At the r2SCAN+U level, Pb2Mn3O8 in C2/m shows a net moment of 0.69 μB per atom.
At the HSE level, Si2C (disilicon carbide) in I-42d shows a calculated band gap of 1.43 eV.
At the GGA-PBEsol level, beta-dibarium titanate shows a volume of 17.3 Å³ per atom. Experimentally, Ba2TiO4 (P21/c) has a volume of 17.61 Å³/atom (diffraction).
At the the study of a defect (r2SCAN, against HSE06's band edges) level, interstitial H in NaLi2Sb in Fm-3m shows a defect's formation energy in mid-gap, under the growth that favours it of 1.91 eV.
At the HSEsol level, BeNiF6 in R-3 shows a volume of 9.1 Å³ per atom.
According to r²SCAN, a (11-21) slab of PdSe (palladium monoselenide) in P6_3/mmc has a surface energy of 0.48 J/m².
At the HSEsol level, La2BiInO7 in P4_122 shows an energy of formation of -2.39 eV per atom.
At the r²SCAN level, a (0001) slab of Pd3Au3Zn2Al4 in P-3m1 shows a work function of 4.38 eV.